Calculated properties

formula; symmetry; case; method; remark; result; expt.
TlGa3Te4S4; P1; -; PBEsol; -; cell volume per atom 25 Å³/atom; -
In8SnPb; C2/m; biaxially strained by -0.8% in the (010) plane; HSE06; -; cell volume per atom 27 Å³/atom; -
RbScF2BrCl; I4/mmm; -; PET-MAD-S 1.6 (machine-learned potential); -; "isotropic shear modulus μ (Hill approximation) 21.74 GPa; isotropic Young's modulus in the Voigt–Reuss–Hill (VRH) scheme 55.59 GPa; maximum phonon frequency at Γ (simulation cell) 560.2 1/cm; enthalpy of mixing ΔH_mix from the P4/mmm end members RbScF2Cl2 and RbScF2Br2 4.927 meV atom⁻¹; Poisson's ratio ν_H in the Hill approximation 0.279; longitudinal acoustic velocity (polycrystalline average) 4.686 km/s"; -
CsPbO6I; P312; -; PBEsol+D3; -; m_e* 0.52 m_e; -
Zn4SeTe3; I-42m; -; LDA; -; reciprocal of the direction-averaged inverse hole effective mass 0.187 m_e; -
D019 Fe3Sn; -; +2.4% biaxial (0001) strain at constant perpendicular cell length; SCAN+rVV10; -; net spin moment 2.0 μB/atom; Fe3Sn (P63/mmc): net moment 1.7 μB/atom (at 2 K, by SQUID magnetometry, on a single crystal)
VMn2; C2/m; -; r2SCAN; doubtful; net spin moment 1.4 μB/atom; -
YScIn2N4; P4mm; biaxially strained by +2% in the (001) plane; SevenNet-l3i5+D3(BJ) (machine-learned potential); -; "E_strained − E_unstrained 9.329 meV atom⁻¹; half-trace of the in-plane stress tensor (compression negative) 5.526 GPa"; -
ZrTaAlC; Cm; -; PET-MAD-S 1.6 (machine-learned potential); -; "isotropic shear modulus μ (Hill approximation) 90.97 GPa; isotropic Young's modulus in the Voigt–Reuss–Hill (VRH) scheme 224.1 GPa; maximum phonon frequency at Γ (simulation cell) 629.9 1/cm; enthalpy of mixing ΔH_mix from the R3m end members Zr2AlC and Ta2AlC 23.92 meV atom⁻¹; Poisson's ratio ν_H in the Hill approximation 0.232; longitudinal acoustic velocity (polycrystalline average) 5.620 km/s"; -
AlBP2; P3m1; -; HSE06; -; computed energy band gap 1.2 eV; -
BaLaCl5; C2/c; -; DD-r2SCANH+SOC; -; computed energy band gap 6.9 eV; -
cubic titanium trialuminide; -; -; RPA@r2SCAN; -; enthalpy of formation -0.4 eV atom⁻¹; TiAl3 (I4/mmm): formation enthalpy -145.2 kJ/mol (from fcc Al and alpha-Ti)